First-principles data

Within r²SCAN, Mg3ZnO4 (space group No. 47) (+1.2% isotropic strain within the (001) plane) is found to have an a of 3.021 Å, a b lattice parameter of 4.264 Å, a unit cell dimension c of 5.927 Å, a ρ of 4.400 g cm⁻³, an average nearest-neighbor distance of 2.109 Å and a minimum first-shell distance around Mg of 2.092 Å.
Within MACE-MPA-0+D3(BJ) (machine-learned potential), CsRbH4N2 (space group No. 6) is found to have a ΔEf of -0.50 eV atom⁻¹.
Mg4PdAl (space group I422) was studied in BEEF-vdW, where its average volume per atom equals 20.0 Å3/atom.
Zn4Cd2Te5Se (space group No. 8) was studied in HSE, where its Γ-point frequency of the computational cell's topmost phonon branch equals 188.7 1/cm and its alloy formation enthalpy from the Cm parent compounds Cd6Te5Se and Zn6Te5Se equals 10.94 meV atom⁻¹.
Within MS1, CaZnIn5 (space group No. 123) is found to have a near-Fermi-level density of states (DOS, window half-width ≈ 0.2 eV) of 0.381 states/eV per atom.
Within GGA-PBEsol, Zn3HgW2O8 (space group No. 1) (-2.4% [001] uniaxial strain) is found to have an average volume per atom of 13.7 Å3/atom.
BaGa2 (space group No. 227) was studied in SevenNet-0 (machine-learned potential), where its ΔEf equals -0.43 eV atom⁻¹.
Ti2NbIn (space group No. 65) was studied in r²SCAN, where its a equals 4.751 Å, its b lattice parameter equals 4.761 Å, its unit cell dimension c equals 6.474 Å, its ρ equals 6.881 g cm⁻³, its average nearest-neighbor distance equals 2.835 Å and its average distance d_avg from Nb to the 8 nearest atoms equals 2.795 Å.
Cs4BiAsSb4 (space group No. 42) was studied in GGA-PBEsol, where its average volume per atom equals 45.7 Å3/atom.
Within PET-OMat-S (machine-learned potential), Sc2ZrGa (space group No. 47) is found to have an average volume per atom of 21.2 Å3/atom.
AlGa3PAs2Sb (space group No. 1) was studied in GGA-PBEsol, where its incompressibility equals 68 GPa.
Within r²SCAN, B11 TiAu ([110]–[001] shear strain: +3.38%) is found to have a calculated band gap Eg of 0.00 eV.
K2AsF5 (space group No. 107) was studied in PET-MAD-S 1.6 (machine-learned potential), where its second-order elastic constant C44 equals 6.15 GPa, its ν (Hill average) equals 0.341, its isotropic aggregate VP equals 3.288 km s⁻¹, its transverse acoustic velocity vT in polycrystalline form equals 1.615 km s⁻¹ and its Debye temperature from elastic constants equals 211.2 K.
Within GGA-PBEsol, K2CoF2Br2 (space group No. 12) (+2% isotropic strain within the (001) plane) is found to have a lowest zone-centre optic mode frequency (negative when imaginary) of 61.38 1/cm.
Within r2SCAN+SOC, Y2Se3 (space group R-3c) (on the lattice of La2Se3) is found to have a calculated lowest direct band-gap energy E_dir of 2.423 eV.
Within LDA, MgTl2SiTe4 (space group No. 121) is found to have an average volume per atom of 29.0 Å3/atom.
Within HSE, MgLi2SiTe4 (space group No. 121) (remark: without LO-TO splitting) is found to have an ω_max(Γ) of 390 1/cm.
MnAl2 (space group No. 191) was studied in HSE (remark: not the ground state), where its net spin moment equals 1.25 Bohr magnetons per atom.
NaIrS2 (space group No. 164) was studied in GGA-PBEsol, where its average volume per atom equals 17.8 Å3/atom.
Ta2W2MoN5 (space group No. 156) (+0.8% [0001] uniaxial strain) was studied in HSE, where its calculated band gap Eg equals 0.00 eV.
V2MoCr (space group No. 216) was studied in r²SCAN, where its near-Fermi-level density of states (DOS, window half-width ≈ 0.2 eV) equals 0.913 states/eV per atom and its Fermi velocity averaged over the Fermi surface equals 4.768 10⁵ m/s.
Within r²SCAN, Ba2Cu (space group No. 139) is found to have a ρ of 4.648 g cm⁻³, an average nearest-neighbor distance of 3.381 Å, an a of 3.999 Å, a unit cell dimension c of 15.11 Å and an average distance from the Cu site to its 8 nearest neighbors of 3.381 Å.
GaBiS2 (space group P2/c) was studied in r2SCAN+rVV10 (remark: doubtful: it includes the strain energy of another functional's geometry), where its ΔEf equals -0.58 eV atom⁻¹.
MoWFe8 (space group No. 65) was studied in PET-OMat-S (machine-learned potential), where its incompressibility equals 186 GPa.
ZrRh2 (space group No. 227) was studied in GGA-PBEsol, where its ΔEf equals -0.61 eV atom⁻¹.
Within GGA-PBEsol, Co3Sn2Ge2 (space group No. 71) is found to have a calculated band gap Eg of 0.00 eV.
Li3HF2 (space group No. 15) was studied in PET-OMAD-S (machine-learned potential), where its transverse acoustic velocity vT in polycrystalline form equals 5.136 km s⁻¹ and its Debye temperature from elastic constants equals 838.1 K.
dititanium oxide (space group No. 58) (lattice fixed to that of Zr2O) was studied in r²SCAN, where its near-Fermi-level density of states (DOS, window half-width ≈ 0.2 eV) equals 0.592 states/eV per atom, its ħω_p (directional average) equals 2.659 eV and its product of resistivity and electron mean free path, averaged over directions equals 21.11 10⁻¹⁶ Ω m².
Within MS2, Sr4SnP (space group No. 123) is found to have a ΔEf of -0.74 eV atom⁻¹.
Within r²SCAN, MnAg2AuS4 (space group No. 121) (+1% isotropic strain within the (001) plane) is found to have a near-Fermi-level density of states (DOS, window half-width ≈ 0.2 eV) of 0.482 states/eV per atom, a spin polarisation in the vicinity of the Fermi level of 50.46 %, a largest on-site spin moment of 3.050 μ_B, an energy relative to the unstrained structure of 0.368 meV atom⁻¹ and an average in-plane stress (tensile positive) of 0.250 GPa.
Experiment gives unstrained GaP (F-43m) a volume of 20.24 Å³/atom (diffraction). Within GFN1-xTB (tight binding), wurtzite gallium(III) phosphide (+0.75% isotropic strain within the (10-10) plane) is found to have an average volume per atom of 22.8 Å3/atom.
Within rVV10, Ta2W2S7Se (space group No. 156) (remark: without LO-TO splitting) is found to have an ω_max(Γ) of 398 1/cm.